Relaxed structures from a DFT study of interstitial As in LiNbO3 (R3c)

They can include metastable forms and reference structures, such as a clean host or a free molecule. Learned potentials proposed many of the starting structures, and made any amorphous part.

A periodic cell (1 As, 16 Li, 16 Nb and 48 O atoms, charge +1), relaxed in r2SCAN with forces of up to 0.22 eV/Å left:
81
Lattice="-5.1376 -8.8986 0 -10.2753 0 0 -5.1376 -2.9662 -9.2559" pbc="T T T"
Li -12.841 -7.46 -9.251
Li -17.943 -7.389 -9.222
Li -10.274 -2.964 -9.219
Nb -12.702 -10.645 -8.598
Nb -17.936 -10.337 -8.563
Nb -15.389 -5.979 -8.582
Nb -10.215 -5.916 -8.54
O -6.488 -3.263 -8.085
O -9.364 -10.557 -7.739
O -14.369 -7.319 -7.707
O -9.248 -7.287 -7.657
O -6.761 -6.127 -7.66
O -14.527 -4.488 -7.701
O -11.825 -2.823 -7.669
O -14.438 -10.599 -7.601
O -17.261 -8.838 -7.613
O -11.92 -6.125 -7.64
O -9.571 -4.401 -7.626
O -12.089 -8.924 -7.478
Li -15.342 -8.896 -6.956
Li -10.079 -8.876 -6.954
Li -7.677 -4.525 -6.966
Li -12.736 -4.411 -6.924
Nb -5.026 -3.117 -6.46
Nb -7.687 -7.393 -6.207
Nb -12.846 -7.252 -6.212
Nb -10.324 -2.92 -6.23
As -12.39 -10.199 -6.126
O -10.656 -10.275 -5.477
O -8.394 -5.836 -5.353
O -11.286 -4.342 -5.362
O -6.175 -4.218 -5.406
O -13.72 -3.184 -5.409
O -16.095 -10.289 -5.318
O -8.671 -8.73 -5.313
O -14.031 -8.519 -5.337
O -11.217 -7.57 -5.263
O -13.59 -5.795 -5.327
O -16.36 -7.478 -5.24
O -8.696 -3.165 -5.241
Li -2.612 -1.502 -4.675
Li -10.276 -5.895 -4.591
Li -5.151 -5.856 -4.576
Li -8.087 -1.705 -4.088
Nb -10.251 -8.868 -3.872
Nb -15.448 -8.807 -3.874
Nb -7.708 -4.481 -3.908
Nb -12.818 -4.444 -3.911
O -12.154 -2.874 -3.09
O -11.944 -9.134 -3.048
O -6.85 -9.02 -2.982
O -9.551 -7.353 -3.001
O -14.711 -7.321 -2.962
O -11.843 -5.791 -3.019
O -6.68 -5.79 -3.023
O -9.367 -4.652 -2.997
O -4.247 -4.595 -3.026
O -7.064 -2.895 -3.023
O -4.153 -1.38 -3.043
O -9.353 -1.277 -2.922
Li -12.808 -7.428 -2.322
Li -7.68 -7.375 -2.299
Li -10.276 -2.958 -2.315
Li -5.157 -2.949 -2.35
Nb -10.203 -5.954 -1.56
Nb -5.083 -5.864 -1.58
Nb -2.544 -1.528 -1.646
Nb -7.673 -1.486 -1.518
O -11.125 -1.782 -0.841
O -8.423 -8.922 -0.695
O -13.494 -8.821 -0.718
O -11.252 -7.313 -0.724
O -6.088 -7.25 -0.697
O -8.57 -6.186 -0.658
O -13.695 -6.055 -0.687
O -10.931 -4.425 -0.692
O -5.838 -4.374 -0.693
O -8.647 -2.892 -0.726
O -3.551 -2.87 -0.717
O -5.995 -1.637 -0.679
Li -15.376 -8.944 -0.241

A periodic cell (1 As, 38 Li, 38 Nb and 114 O atoms, charge +1), relaxed in r2SCAN with forces of up to 0.11 eV/Å left:
191
Lattice="7.7065 10.3818 4.6279 12.8441 -1.4831 -4.6279 -5.1376 11.8649 -4.6279" pbc="T T T"
O 6.308 10.074 -8.073
O 8.582 11.65 -7.774
O 8.562 8.835 -7.699
Li 5.137 8.796 -6.978
Li 7.929 13.359 -6.98
Li 10.38 8.861 -6.928
Nb 7.795 10.201 -6.484
Nb 2.506 10.394 -6.265
Nb 10.276 5.925 -6.234
Nb 10.307 14.87 -6.22
As 5.601 12.102 -6.142
O 7.315 11.965 -5.509
O 9.279 4.56 -5.376
O 6.824 5.754 -5.362
O 11.951 5.753 -5.358
O 4.469 7.454 -5.371
O 1.532 9.007 -5.379
O 11.853 9.017 -5.371
O 6.665 9.112 -5.413
O 9.388 10.128 -5.421
O 3.891 13.781 -5.387
O 11.973 14.662 -5.357
O 9.576 16.396 -5.358
O 11.863 17.879 -5.352
O 12.129 3.008 -5.318
O 9.586 7.439 -5.347
O 4.141 10.142 -5.296
O -0.887 10.227 -5.338
O 1.898 11.943 -5.34
O 12.14 11.928 -5.339
O 9.294 13.536 -5.33
O 6.73 14.69 -5.28
Li 10.227 11.859 -4.66
Li 10.228 2.954 -4.645
Li 2.553 7.422 -4.639
Li 7.709 7.424 -4.612
Li 12.829 7.428 -4.614
Li -0.006 11.876 -4.611
Li 12.84 16.287 -4.601
Li 7.696 16.357 -4.601
Li 4.748 11.589 -4.118
Nb 10.368 -0.263 -3.975
Nb -2.534 13.342 -3.952
Nb 15.412 17.713 -3.977
Nb 7.7 4.473 -3.933
Nb 12.858 4.471 -3.929
Nb 5.117 8.843 -3.927
Nb 0.011 8.916 -3.913
Nb 10.259 8.917 -3.938
Nb 12.841 13.314 -3.897
Nb 2.501 13.409 -3.907
Nb 7.712 13.392 -3.89
Nb 10.264 17.792 -3.915
O 3.52 3.077 -3.065
O 8.745 3.112 -3.096
O 6.02 4.272 -3.051
O 6.142 7.516 -3.068
O 11.273 7.562 -3.054
O 8.58 8.723 -3.068
O 10.939 10.458 -3.062
O 8.682 11.992 -3.058
O 6.011 13.11 -3.062
O 16.414 16.389 -3.075
O 8.63 -0.23 -3.043
O 5.825 1.554 -3.03
O 13.84 3.115 -3.041
O 11.153 4.305 -3.036
O 3.238 5.986 -3.047
O 8.399 5.998 -3.043
O 13.518 6.003 -3.041
O 0.988 7.54 -3.045
O -1.665 8.702 -3.039
O 3.443 8.706 -3.044
O 13.732 8.733 -3.033
O 5.745 10.419 -3.02
O 16.108 10.432 -3.022
O 0.686 10.456 -3.033
O -1.58 11.984 -3.045
O 13.84 11.982 -3.022
O 3.464 12.056 -2.954
O 0.823 13.212 -3.038
O 11.158 13.186 -3.03
O 16.323 13.155 -3.006
O -1.918 14.89 -3.036
O 3.247 14.929 -3.018
O 8.39 14.902 -3.02
O 13.532 14.876 -3.035
O 11.27 16.432 -3.037
O 0.98 16.453 -3.031
O 6.112 16.459 -3.034
O 8.587 17.613 -3.038
O 13.771 17.583 -3.046
O 3.465 17.652 -3.012
O 10.954 19.321 -3.034
O 11.026 1.476 -2.871
Li 7.747 1.505 -2.377
Li 5.129 5.938 -2.313
Li 15.389 5.942 -2.296
Li 0.001 5.956 -2.307
Li 10.277 6.03 -2.318
Li 2.552 10.39 -2.277
Li 7.679 10.383 -2.343
Li 12.842 10.393 -2.3
Li 5.142 14.825 -2.312
Li 10.27 14.84 -2.294
Li 15.417 14.798 -2.297
Li -0.033 14.852 -2.283
Li 7.714 19.281 -2.295
Nb 0.002 2.995 -1.608
Nb 5.098 2.987 -1.628
Nb 10.24 3.167 -1.595
Nb 17.999 7.328 -1.65
Nb 2.558 7.426 -1.605
Nb 7.715 7.43 -1.599
Nb 12.832 7.436 -1.598
Nb 15.467 11.842 -1.558
Nb 0.004 11.879 -1.593
Nb 10.263 11.877 -1.61
Nb 2.579 16.276 -1.594
Nb 7.684 16.335 -1.584
Nb 12.845 16.272 -1.617
Nb 5.15 20.752 -1.599
Nb 5.139 11.878 -1.53
O 1.73 20.481 -0.863
O 1.886 0.057 -0.765
O 4.109 1.595 -0.758
O 4.395 4.539 -0.756
O 4.236 7.251 -0.754
O 1.665 2.81 -0.733
O 9.54 4.656 -0.727
O 1.55 6.051 -0.733
O 6.707 6.063 -0.743
O 11.835 6.075 -0.727
O 14.513 7.238 -0.724
O 9.381 7.301 -0.711
O 17.274 8.876 -0.745
O 1.877 8.964 -0.724
O 7.012 8.974 -0.747
O 12.154 8.98 -0.734
O 4.141 10.501 -0.708
O 9.275 10.514 -0.74
O 14.421 10.498 -0.714
O 19.567 10.508 -0.726
O 17.108 11.624 -0.658
O 1.665 11.697 -0.704
O 6.82 11.712 -0.71
O 11.943 11.695 -0.73
O 4.439 13.419 -0.702
O 9.566 13.414 -0.739
O 14.746 13.392 -0.715
O 1.58 14.938 -0.709
O 6.7 14.946 -0.738
O 11.842 14.94 -0.725
O 4.243 16.14 -0.702
O 9.368 16.145 -0.727
O 1.872 17.83 -0.719
O 6.999 17.865 -0.717
O 4.183 19.365 -0.75
O 6.674 2.874 -0.635
Li 2.539 4.458 0.019
Li 7.679 4.5 0.04
Li 5.133 8.885 -0.013
Li 10.281 8.94 0.01
Li 15.391 8.889 -0.01
Li 7.702 13.356 0.025
Li 12.851 13.351 -0.005
Li 5.154 17.792 0.029
Li 2.565 13.345 0.058
Nb 5.116 5.901 0.675
Nb 10.271 5.985 0.747
Nb 2.565 10.379 0.728
Nb 7.714 10.376 0.713
Nb 12.828 10.41 0.703
Nb 5.142 14.834 0.73
Nb 10.254 14.838 0.706
O 5.804 7.473 1.523
O 3.447 5.771 1.578
O 11.001 7.517 1.582
O 3.553 9.003 1.582
O 8.714 9.02 1.574
O 13.816 9.021 1.578
O 6.042 10.201 1.589
O 11.166 10.217 1.578
O 8.38 11.919 1.595
O 6.124 13.458 1.589
O 8.569 14.665 1.587
O 5.846 16.361 1.594
Li 7.697 7.426 2.283
Li 5.149 11.851 2.312
Li 10.253 11.851 2.309
Li 7.716 10.328 4.399

A periodic cell (1 As, 16 Li, 16 Nb and 48 O atoms, charge +1), relaxed in HSE06 with forces of up to 0.18 eV/Å left:
81
Lattice="-5.1376 -8.8986 0 -10.2753 0 0 -5.1376 -2.9662 -9.2559" pbc="T T T"
Li -17.969 -7.408 -9.244
Li -10.248 -2.955 -9.211
Nb -12.744 -10.611 -8.555
Nb -17.916 -10.356 -8.556
Nb -15.393 -6.005 -8.596
Nb -10.235 -5.927 -8.534
O -6.475 -3.107 -8.009
O -14.491 -10.658 -7.66
O -9.288 -10.639 -7.737
O -14.349 -7.26 -7.731
O -9.246 -7.255 -7.673
O -6.718 -6.153 -7.652
O -14.574 -4.511 -7.657
O -11.827 -2.808 -7.66
O -17.314 -8.859 -7.616
O -11.891 -6.155 -7.642
O -9.621 -4.44 -7.629
O -12.13 -8.899 -7.47
Li -15.351 -8.894 -6.967
Li -10.028 -8.924 -7.007
Li -7.659 -4.519 -6.974
Li -12.696 -4.449 -6.938
Nb -4.953 -3.169 -6.418
Nb -7.7 -7.392 -6.217
Nb -12.845 -7.261 -6.191
Nb -10.31 -2.925 -6.233
As -12.417 -10.138 -6.129
O -10.696 -10.293 -5.59
O -14.105 -8.396 -5.364
O -8.345 -5.853 -5.362
O -11.305 -4.274 -5.353
O -6.148 -4.187 -5.404
O -13.736 -3.157 -5.361
O -16.022 -10.308 -5.323
O -8.724 -8.683 -5.34
O -13.5 -5.767 -5.341
O -8.725 -3.233 -5.265
O -11.271 -7.565 -5.232
O -16.447 -7.536 -5.222
Li -7.708 -10.355 -4.626
Li -10.279 -5.87 -4.627
Li -5.117 -5.897 -4.549
Li -8.144 -1.815 -4.119
Nb -10.244 -8.874 -3.89
Nb -15.452 -8.81 -3.872
Nb -7.701 -4.501 -3.916
Nb -12.799 -4.446 -3.879
O -12.183 -2.892 -3.053
O -4.14 -1.333 -3.061
O -11.886 -9.175 -3.045
O -6.816 -9.065 -3.002
O -9.602 -7.405 -2.976
O -14.772 -7.338 -2.956
O -6.664 -5.751 -3.031
O -11.827 -5.748 -3.008
O -9.32 -4.718 -3.003
O -4.191 -4.639 -3.023
O -7.121 -2.936 -3.028
O -9.333 -1.23 -2.954
Li -5.146 -2.973 -2.369
Li -12.814 -7.424 -2.319
Li -7.652 -7.409 -2.281
Li -10.264 -2.929 -2.306
Nb -10.194 -5.961 -1.56
Nb -5.092 -5.883 -1.566
Nb -2.553 -1.529 -1.619
Nb -7.66 -1.468 -1.543
O -11.181 -1.769 -0.788
O -8.355 -8.931 -0.688
O -13.446 -8.836 -0.734
O -11.259 -7.261 -0.722
O -6.121 -7.182 -0.686
O -13.743 -6.105 -0.68
O -10.88 -4.432 -0.689
O -5.787 -4.383 -0.708
O -8.683 -2.806 -0.742
O -3.561 -2.821 -0.718
O -6.039 -1.678 -0.679
O -8.617 -6.179 -0.649
Li -15.384 -8.887 -0.209
Li -7.698 -4.439 -0.033

A periodic cell (1 As, 16 Li, 16 Nb and 48 O atoms, charge +1), relaxed in DD-RSH-CAM with forces of up to 0.14 eV/Å left:
81
Lattice="-5.1376 -8.8986 0 -10.2753 0 0 -5.1376 -2.9662 -9.2559" pbc="T T T"
Li -7.703 -7.414 -9.252
Li -10.241 -2.96 -9.21
Nb -17.906 -10.364 -8.561
Nb -15.391 -6.003 -8.599
Nb -12.767 -10.59 -8.533
Nb -10.236 -5.93 -8.543
O -6.457 -3.049 -7.963
O -14.513 -10.675 -7.675
O -9.255 -10.663 -7.734
O -14.34 -7.231 -7.733
O -9.239 -7.239 -7.683
O -6.705 -6.169 -7.655
O -14.597 -4.508 -7.657
O -11.817 -2.799 -7.664
O -17.334 -8.862 -7.622
O -11.881 -6.167 -7.639
O -9.645 -4.446 -7.642
O -12.159 -8.889 -7.443
Li -9.995 -8.956 -7.008
Li -15.353 -8.888 -6.95
Li -7.651 -4.532 -6.969
Li -12.682 -4.457 -6.95
Nb -4.936 -3.191 -6.407
Nb -7.703 -7.4 -6.227
Nb -12.84 -7.248 -6.189
Nb -10.312 -2.936 -6.241
As -12.432 -10.109 -6.12
O -10.724 -10.305 -5.647
O -8.751 -8.672 -5.36
O -14.124 -8.364 -5.375
O -8.322 -5.863 -5.37
O -11.32 -4.256 -5.356
O -6.14 -4.188 -5.405
O -15.987 -10.321 -5.322
O -13.479 -5.758 -5.338
O -8.738 -3.276 -5.284
O -13.746 -3.155 -5.342
O -16.47 -7.57 -5.226
O -11.287 -7.569 -5.223
Li -7.707 -10.357 -4.601
Li -10.288 -5.855 -4.628
Li -5.096 -5.927 -4.519
Li -8.224 -1.906 -4.154
Nb -10.24 -8.862 -3.891
Nb -15.449 -8.807 -3.879
Nb -7.693 -4.521 -3.925
Nb -12.799 -4.439 -3.87
O -4.126 -1.313 -3.074
O -11.855 -9.182 -3.035
O -6.799 -9.082 -3.004
O -9.616 -7.415 -2.968
O -14.794 -7.335 -2.964
O -11.81 -5.722 -3.009
O -6.647 -5.74 -3.035
O -9.297 -4.754 -3.012
O -4.173 -4.655 -3.014
O -12.198 -2.891 -3.038
O -7.155 -2.944 -3.05
O -9.319 -1.212 -2.968
Li -5.137 -2.979 -2.375
Li -12.813 -7.408 -2.304
Li -7.638 -7.427 -2.262
Li -10.267 -2.903 -2.279
Nb -10.189 -5.952 -1.561
Nb -5.097 -5.894 -1.557
Nb -7.659 -1.461 -1.565
Nb -2.554 -1.516 -1.611
O -8.699 -2.773 -0.753
O -11.2 -1.764 -0.769
O -8.33 -8.93 -0.675
O -13.417 -8.835 -0.743
O -11.263 -7.233 -0.726
O -6.126 -7.164 -0.675
O -13.755 -6.121 -0.681
O -10.853 -4.421 -0.695
O -5.767 -4.385 -0.714
O -3.569 -2.799 -0.719
O -6.06 -1.705 -0.689
O -8.629 -6.182 -0.645
Li -15.378 -8.863 -0.161
Li -7.702 -4.411 -0.051

A periodic cell (16 Li, 16 Nb and 48 O atoms), relaxed in DD-RSH-CAM with forces of up to 0.15 eV/Å left:
80
Lattice="-5.1376 -8.8986 0 -10.2753 0 0 -5.1376 -2.9662 -9.2559" pbc="T T T"
Li -15.403 -11.851 -9.25
Nb -17.98 -10.377 -8.54
Nb -12.838 -10.375 -8.538
Nb -15.414 -5.921 -8.538
Nb -10.277 -5.925 -8.538
O -14.471 -10.617 -7.67
O -9.328 -10.616 -7.668
O -17.37 -8.861 -7.66
O -12.234 -8.867 -7.652
O -14.404 -7.214 -7.667
O -9.266 -7.216 -7.667
O -11.897 -6.164 -7.663
O -6.761 -6.166 -7.667
O -14.806 -4.411 -7.66
O -9.666 -4.413 -7.661
O -11.836 -2.768 -7.665
O -6.706 -2.77 -7.659
Li -15.406 -8.907 -6.968
Li -12.82 -4.453 -6.952
Li -10.265 -8.901 -6.941
Li -7.706 -4.447 -6.941
Nb -12.848 -7.406 -6.226
Nb -7.706 -7.408 -6.227
Nb -10.277 -2.954 -6.227
Nb -5.137 -2.96 -6.23
O -16.027 -10.341 -5.352
O -10.886 -10.339 -5.358
O -13.864 -8.698 -5.354
O -8.729 -8.695 -5.355
O -8.316 -5.886 -5.358
O -11.295 -4.251 -5.356
O -6.157 -4.244 -5.353
O -16.371 -7.643 -5.34
O -11.234 -7.642 -5.338
O -13.459 -5.895 -5.35
O -13.801 -3.192 -5.34
O -8.664 -3.19 -5.342
Li -12.831 -10.378 -4.644
Li -10.28 -5.896 -4.637
Li -5.134 -5.926 -4.597
Li -2.584 -1.495 -4.615
Nb -15.412 -8.894 -3.914
Nb -10.272 -8.887 -3.917
Nb -12.844 -4.445 -3.918
Nb -7.705 -4.443 -3.918
O -11.897 -9.138 -3.042
O -6.761 -9.129 -3.034
O -14.806 -7.377 -3.033
O -9.666 -7.386 -3.026
O -11.834 -5.73 -3.038
O -6.692 -5.733 -3.04
O -9.327 -4.698 -3.046
O -4.195 -4.686 -3.038
O -12.241 -2.926 -3.037
O -7.098 -2.929 -3.032
O -9.273 -1.283 -3.03
O -4.125 -1.286 -3.041
Li -5.141 -2.972 -2.358
Li -12.837 -7.424 -2.311
Li -7.687 -7.433 -2.323
Li -10.291 -2.92 -2.28
Nb -10.275 -5.921 -1.597
Nb -5.141 -5.92 -1.596
Nb -7.706 -1.476 -1.603
Nb -2.582 -1.478 -1.599
O -13.459 -8.851 -0.733
O -8.321 -8.861 -0.722
O -11.301 -7.211 -0.726
O -6.156 -7.223 -0.728
O -13.804 -6.152 -0.709
O -8.661 -6.159 -0.709
O -10.885 -4.404 -0.726
O -5.76 -4.411 -0.723
O -8.723 -2.764 -0.724
O -3.587 -2.771 -0.721
O -11.227 -1.717 -0.729
O -6.095 -1.709 -0.713
Li -15.404 -8.879 -0.062
Li -7.719 -4.426 -0.009
Li -2.587 -4.444 -0.005

A periodic cell (1 As, 16 Li, 16 Nb and 48 O atoms, charge +1), relaxed in r2SCAN with forces of up to 0.26 eV/Å left:
81
Lattice="-5.1376 -8.8986 0 -10.2753 0 0 -5.1376 -2.9662 -9.2559" pbc="T T T"
Li -7.692 -7.407 -9.223
Li -10.258 -2.957 -9.199
Nb -12.769 -10.594 -8.578
Nb -17.919 -10.354 -8.567
Nb -15.401 -5.997 -8.6
Nb -10.22 -5.917 -8.549
O -6.499 -3.129 -7.947
O -14.546 -10.596 -7.671
O -9.326 -10.613 -7.737
O -14.363 -7.306 -7.725
O -9.261 -7.304 -7.682
O -11.928 -6.119 -7.655
O -6.769 -6.117 -7.66
O -14.52 -4.493 -7.689
O -11.836 -2.862 -7.672
O -17.261 -8.838 -7.624
O -9.568 -4.407 -7.636
O -12.084 -8.874 -7.506
Li -10.044 -8.938 -6.984
Li -15.369 -8.883 -6.94
Li -12.692 -4.457 -6.921
Li -7.667 -4.501 -6.937
Nb -4.943 -3.179 -6.405
Nb -7.704 -7.394 -6.219
Nb -12.835 -7.255 -6.21
Nb -10.32 -2.924 -6.239
As -12.445 -10.101 -6.142
O -10.72 -10.317 -5.577
O -8.707 -8.753 -5.352
O -14.112 -8.444 -5.361
O -8.407 -5.839 -5.364
O -11.286 -4.335 -5.358
O -6.128 -4.262 -5.385
O -13.679 -3.126 -5.358
O -16.08 -10.293 -5.32
O -11.214 -7.541 -5.256
O -13.559 -5.757 -5.35
O -8.676 -3.182 -5.282
O -16.418 -7.481 -5.216
Li -7.706 -10.362 -4.604
Li -10.274 -5.879 -4.604
Li -5.116 -5.894 -4.527
Li -8.117 -1.794 -4.117
Nb -10.238 -8.881 -3.901
Nb -15.446 -8.807 -3.875
Nb -12.794 -4.451 -3.878
Nb -7.693 -4.503 -3.922
O -11.928 -9.143 -3.067
O -12.123 -2.886 -3.055
O -4.146 -1.393 -3.064
O -6.866 -9.038 -3.007
O -9.542 -7.389 -2.989
O -14.716 -7.317 -2.962
O -11.831 -5.814 -3.013
O -6.678 -5.806 -3.021
O -9.363 -4.673 -3.013
O -4.227 -4.606 -3.026
O -7.069 -2.92 -3.034
O -9.347 -1.277 -2.944
Li -12.81 -7.435 -2.307
Li -7.655 -7.406 -2.254
Li -5.151 -2.973 -2.346
Li -10.257 -2.936 -2.292
Nb -10.196 -5.957 -1.573
Nb -5.094 -5.884 -1.567
Nb -2.55 -1.516 -1.633
Nb -7.667 -1.475 -1.547
O -8.673 -2.869 -0.755
O -11.139 -1.723 -0.782
O -8.417 -8.922 -0.692
O -13.494 -8.817 -0.741
O -11.245 -7.315 -0.737
O -6.102 -7.243 -0.689
O -8.572 -6.15 -0.652
O -13.696 -6.071 -0.686
O -10.941 -4.415 -0.705
O -5.837 -4.367 -0.712
O -3.55 -2.876 -0.726
O -5.994 -1.643 -0.695
Li -15.385 -8.894 -0.154
Li -7.7 -4.446 -0.005

A periodic cell (1 As, 16 Li, 16 Nb and 48 O atoms, charge +1), relaxed in r2SCAN with forces of up to 0.21 eV/Å left:
81
Lattice="-5.1376 -8.8986 0 -10.2753 0 0 -5.1376 -2.9662 -9.2559" pbc="T T T"
Li -7.692 -7.409 -9.227
Li -10.257 -2.961 -9.203
Nb -12.79 -10.575 -8.565
Nb -17.911 -10.356 -8.566
Nb -15.405 -5.997 -8.601
Nb -10.218 -5.919 -8.559
O -6.508 -3.1 -7.903
O -14.565 -10.592 -7.686
O -9.316 -10.624 -7.742
O -14.362 -7.302 -7.726
O -9.262 -7.303 -7.691
O -11.927 -6.113 -7.661
O -6.77 -6.114 -7.661
O -14.531 -4.49 -7.698
O -11.836 -2.87 -7.679
O -17.259 -8.838 -7.627
O -9.569 -4.408 -7.647
O -12.078 -8.861 -7.5
Li -10.027 -8.959 -6.982
Li -15.377 -8.879 -6.934
Li -12.689 -4.462 -6.932
Li -7.672 -4.495 -6.928
Nb -4.935 -3.197 -6.395
Nb -7.709 -7.396 -6.233
Nb -12.822 -7.241 -6.215
Nb -10.328 -2.931 -6.25
As -12.459 -10.075 -6.136
O -10.745 -10.322 -5.593
O -8.715 -8.757 -5.364
O -14.124 -8.438 -5.371
O -8.413 -5.844 -5.368
O -13.556 -5.749 -5.351
O -11.289 -4.337 -5.362
O -6.113 -4.292 -5.376
O -16.07 -10.301 -5.318
O -11.209 -7.528 -5.252
O -8.66 -3.199 -5.312
O -13.675 -3.112 -5.345
O -16.427 -7.485 -5.218
Li -7.703 -10.36 -4.591
Li -10.274 -5.867 -4.599
Li -5.101 -5.908 -4.514
Li -8.165 -1.85 -4.135
Nb -10.232 -8.871 -3.897
Nb -15.451 -8.805 -3.878
Nb -7.684 -4.523 -3.923
Nb -12.798 -4.445 -3.872
O -11.92 -9.134 -3.064
O -4.144 -1.39 -3.069
O -6.867 -9.043 -3.01
O -9.537 -7.393 -2.984
O -14.716 -7.312 -2.97
O -11.828 -5.812 -3.018
O -6.677 -5.818 -3.013
O -9.358 -4.679 -3.02
O -4.226 -4.606 -3.022
O -12.113 -2.889 -3.044
O -7.074 -2.923 -3.047
O -9.347 -1.274 -2.943
Li -12.807 -7.428 -2.3
Li -5.148 -2.971 -2.342
Li -10.253 -2.935 -2.276
Li -7.653 -7.414 -2.24
Nb -10.196 -5.953 -1.575
Nb -5.095 -5.892 -1.556
Nb -7.668 -1.471 -1.554
Nb -2.545 -1.51 -1.629
O -8.678 -2.866 -0.763
O -11.143 -1.706 -0.766
O -8.409 -8.918 -0.683
O -13.484 -8.814 -0.747
O -11.24 -7.314 -0.744
O -6.101 -7.25 -0.681
O -13.694 -6.075 -0.685
O -8.571 -6.14 -0.652
O -10.936 -4.412 -0.708
O -5.839 -4.37 -0.717
O -3.549 -2.873 -0.73
O -5.996 -1.649 -0.707
Li -15.376 -8.886 -0.111
Li -7.7 -4.433 -0.008
